Simulation summary

## ordered GaP0.2As0.6Sb0.2 (Imm2)
PET-OMAD-S (machine-learned potential) results
elastic Debye temperature: 305.0 K

## Al2S3 (I41md)
PET-OMAD-S (machine-learned potential) results
bulk modulus: 31 GPa

## Cd6 S3 Te4 Zn1 (R3m)
PET-MAD-S 1.6 (machine-learned potential) results
shear modulus (Hill average): 14.54 GPa
Young's modulus (Hill average): 39.46 GPa
elastic constant C11: 70.47 GPa
elastic constant C12: 33.92 GPa
elastic constant C13: 31.66 GPa
elastic constant C33: 78.73 GPa

## Cu1 F1 Se1 Sr1 (P4/nmm)
PBEsol+D3(BJ) results
computed smallest direct gap: 1.505 eV
lab value: Cu1 F1 Se1 Sr1 (P4/nmm): optical gap 2.8 eV (at an unstated temperature, by optical transmission, on a film)

## Zn2SnGeAsSb3 (P1), at 0.5 GPa
DFT-r2SCAN results
computed smallest direct gap: 0.223 eV

## CH4N2O (P21212), at 2 GPa
rVV10 results
electron effective mass: 1.80 electron masses

## Cr1 Mn1 O6 Ti1 (P312)
DFT-r2SCAN results
remark: not the ground state
magnetic moment: 0.56 μB per atom

## Ag5 Pd4 (C2/m)
DFT-r2SCAN results
lattice constant a: 8.918 Å
lattice constant b: 4.038 Å
lattice constant c: 8.488 Å
density: 11.00 g/cm³
mean distance to the nearest neighbour: 2.816 Å
β of the conventional cell: 107.7 °

## Ir1 Sb2 (Fm-3m)
PET-MAD-S 1.6 (machine-learned potential) results
longitudinal speed of sound in a polycrystal: 3.706 km/s
transverse speed of sound in a polycrystal: 1.470 km/s
elastic Debye temperature: 175.8 K

## Se5 Sr1 Y4 (R-3m), under +2.25% shear between [0001] and [1-100]
PET-OMAD-S (machine-learned potential) results
energy relative to the unstrained cell: 2.243 meV/atom
shear stress: 1.341 GPa

## Fe2 Pt1 (P-3m1), at 5 GPa
PBEsol+DMFT results
computed band gap: 0.00 eV

## Co3 Cu2 Ni1 (Amm2)
DFT-r2SCAN results
remark: doubtful: it includes the strain energy of another functional's geometry
formation energy: 0.10 eV per atom

## I6 Mg1 Sn2 (C2/m)
rev-vdW-DF2 results
volume: 39.0 Å³ per atom

## As1 Zn4 (Pm-3m)
PET-OMAD-S (machine-learned potential) results
formation energy: 0.56 eV per atom

## Al1 Ir1 Zr1 (P-62m)
r2SCAN+SOC results
formation energy: -1.01 eV per atom

## Ti3Cu2In3 (P-62m)
SevenNet-0 (machine-learned potential) results
formation energy: -0.15 eV per atom

## Co1 Rh2 Sb1 (I4/mmm)
vdW-DF2 results
magnetic moment: 0.48 μB per atom
lab value: saturation moment per atom 0.65 μB (tetragonal D0_22 Heusler, single crystal, 2 K, magnetometry)

## C1 Cl6 In4 O1 (R3m)
optB86b-vdW results
remark: doubtful
hole mass (harmonic mean over directions): 0.983 m_e

## ordered Cd0.2Hg0.6Zn0.2Te (R3m)
vdW-DF2 results
volume: 38.9 Å³ per atom

## ordered NiMoSi1.5Ge0.5 (P4mm)
BEEF-vdW results
formation energy: -0.12 eV per atom

## Co1 Ni2 Pt1 Si4 (I4mm), +1.2% (001) biaxial strain
DFT-r2SCAN results
density of states within about 0.2 eV of the Fermi level: 0.298 states/eV per atom
energy relative to the unstrained cell: 3.336 meV/atom
mean in-plane stress, positive in tension: 3.545 GPa

## rocksalt indium arsenide
DFT-HSE06 results
formation energy: -0.09 eV per atom
lab value: InAs (F-43m): formation enthalpy -57.8 kJ/mol

## ordered Ba0.5Ca0.5HfO3 (Fm-3m), same cell size and shape as BaSrHf2O6
DFT-r2SCAN results
remark: doubtful
hole mass (harmonic mean over directions): 1.312 m_e

## Ba4 O8 Ru1 Ti1 (Cmmm)
DFT-PBEsol results
magnetic moment: 0.14 μB per atom